First-principles data

Crystal & Space group & System & Method & Remark & Result & measured \\
\hline
Sr$_{3}$Hf$_{2}$TiO$_{9}$ & P$\bar{3}$m1, No. 164 & - & SevenNet-0 (machine-learned potential) & without LO-TO splitting & highest phonon wavenumber at q = 0 (without LO–TO splitting) 827 cm⁻¹ & - \\
Hf$_{2}$ZrSe$_{5}$Te & Cm, No. 8 & under biaxial strain of -3% in the (100) plane & PBE+D3(BJ) & - & first-shell Se bond distance (max.) 2.714 angstrom; strain along the (100) plane normal 2.588 % & - \\
Zn3InScO6 & R3m & +3% uniaxial strain along [11-20] & r²SCAN & - & effective mass of electrons 0.31 mₑ & - \\
WMoS4 & P-6m2 & -3% biaxial strain in the (0001) plane & PBE0 & - & theoretical E$_{g}$ (direct) 3.312 eV & unstrained WMoS4 (alloy, P63/mmc): smallest direct gap = 1.92 eV (80 K, reflectance) \\
lithium aluminum disulfide & Pmmm, No. 47 & - & PET-OMAD-S (machine-learned potential) & - & formation energy from the elements -0.89 eV atom⁻¹ & - \\
rutile hafnium oxide & - & - & PW91 & - & mean atomic volume 12.7 Å³ per atom & HfO2 (P21/c): volume = 11.53 Å³/atom (diffraction) \\
Li6CTe & P-6m2 & - & PET-OMat-S (machine-learned potential) & - & mean atomic volume 15.5 Å³ per atom & - \\
SnSi3O8 & Fmm2 & - & PBE & - & effective mass of electrons 0.83 mₑ & - \\
Mg2AsBr & R-3m & at 10 GPa & PBEsol & - & mean atomic volume 18.0 Å³ per atom & - \\
chalcopyrite AgGaS2 & I-42d & +1% biaxial strain in the (001) plane & PBE & - & effective mass of electrons 0.14 mₑ & - \\
lithium hexafluoroarsenate & R$\bar{3}$, No. 148 & under biaxial strain of +0.8% in the (0001) plane & PBE0@PBE & - & theoretical E$_{g}$ (direct) 9.034 eV & - \\
VSnS$_{2}$Se$_{2}$ & P3m1, No. 156 & under biaxial strain of -0.8% in the (0001) plane & rev-vdW-DF2 & - & mean atomic volume 21.6 Å³ per atom & - \\